Task: estimate the r²SCAN+D3(BJ) result for a 2D sheet of monoclinic ScSbSe2Te (space group Cm) (2 layers) (remark: doubtful).
Answer: IP 4.75 eV

Task: estimate the AM05 result for tetragonal FeIn2Se4 (space group I-4).
Answer: highest spin moment of any atom 3.452 Bohr magnetons

Task: estimate the DFT (PBEsol) result for a 2D sheet of W2Mo3S2Se8.
Answer: electron affinity χ 3.74 eV

Task: estimate the MACE-MPA-0+D3(BJ) (machine-learned potential) result for a neutral missing Mg atom (site 1 of 4) in monoclinic CdMg4ZnO6 (space group Cm) (36-atom cell, from the pure elements).
Answer: E_form 7.09 eV

Q: What does DFT (r2SCAN) give for the (110) LiVSi2O6 clinopyroxene surface (space group C2/c) (12.5 Å film)?
A: The electron affinity χ is 4.50 eV.

Task: estimate the DFT (r2SCAN) result for an In-on-Ga substitution in rhombohedral Ca2Mg3Ga (space group R-3m) (1 in 4).
Answer: a 6.032 Å, lattice constant c 14.90 Å, average distance from the dopant site to its 6 nearest neighbors 3.091 Å and per-atom volume change ΔV/V0 1.476 %

Q: What does HISS give for the (100) orthorhombic CsBi2F7 surface (space group Cmmm) (14.5 Å film)?
A: The calculated bandgap is 5.36 eV.

Q: What does AM05 give for tetragonal LaAuBi2 (space group P4/nmm)?
A: The electronic density of states near the Fermi level (within about 0.4 eV) is 0.404 states/eV per atom.

Q: What does DFT-LDA give for the (101) tetragonal Zr5Fe4Rh surface (space group P4/mmm) (9.3 Å film)?
A: The electronic density of states near the Fermi level (within about 0.2 eV) is 1.064 states/eV per atom, the spin polarization near EF is -8.85 % and the highest spin moment of any atom is 2.269 Bohr magnetons.

Q: What does MACE-MPA-0 (machine-learned potential) give for the (110) cubic ScHfRhCo surface (space group F-43m) (8.9 Å film)?
A: The surface energy per unit area is 1.55 J/m².

Task: estimate the vdW-DF3-opt1 result for the (010) monoclinic CaBiO2Cl surface (space group P21/m) (8.2 Å film).
Answer: electron affinity χ 2.86 eV

Task: estimate the PET-OMat-S (machine-learned potential) result for a Se-on-Si substitution in trigonal Mg2SiO4 (space group P-3m1) (1 in 6).
Answer: ΔE_sub 7.65 eV

Task: estimate the HSE06+D3 result for a sheet of SrH2S2 (space group P-3m1) (1 layer).
Answer: IP 6.02 eV

Q: What does HISS give for a 2D sheet of monoclinic LiTlCl4 (space group C2/m) (1 layer)?
A: The calculated minimum direct band gap is 4.160 eV.

Task: estimate the r²SCAN+rVV10 result for a 2D sheet of trigonal Ni2Al2Se5 (space group P-3m1) (2 layers) (remark: not the ground state; doubtful).
Answer: cleavage energy Ecl 0.27 J/m²

In experiments on bulk EuAgSeF (P4/nmm), the band gap is 2.11 eV (powder, diffuse reflectance spectroscopy).
Task: estimate the HISS result for the (101) tetragonal EuAgSeF surface (space group P4/nmm) (11.1 Å film) (remark: doubtful).
Answer: calculated bandgap 1.57 eV

Q: What does HSE03+SOC give for the (001) pseudo-scheelite CsO4I surface (14.4 Å film)?
A: The calculated bandgap is 4.61 eV.

Q: What does rVV10+SOC give for the (10-10) hexagonal Mg2Tl surface (space group P-62m) (7.0 Å film)?
A: The surface energy per unit area is 0.63 J/m².

Q: What does MS-B86bl give for the (100) surface of LaIr2Al2 (space group P4/nmm) (8.5 Å film) (remark: doubtful: it includes the strain energy of another functional's geometry)?
A: The surface energy per unit area is 1.61 J/m².

Q: What does WC give for the (100) tetragonal ordered Rb0.5Li0.5Cl surface (space group P4/nmm) (11.8 Å film)?
A: The IP is 6.41 eV.

Q: What does r²SCAN+D3(BJ)-ATM give for a vanadium-on-Ti substitution in orthorhombic Sr3Ti2RuO9 (space group Cmmm) (1 in 4) (remark: doubtful: it includes the strain energy of another functional's geometry)?
A: The ΔE_sub is 1.96 eV.

Task: estimate the HISS+SOC result for a sheet of PtPdTe3Se.
Answer: electronic density of states near the Fermi level (within about 0.4 eV) 0.395 states/eV per atom

Task: estimate the HISS result for the (100) surface of FePd6Zn5 (space group C2/m) (19.6 Å film).
Answer: net spin moment 0.32 Bohr magnetons per atom

Task: estimate the GW (G₀W₀@HSE06) result for a Cd-on-Ta substitution (3-fold site) in hexagonal perovskite Ba5Ta4O15 (1 in 4).
Answer: calculated E_gap (HOMO-LUMO) 2.248 eV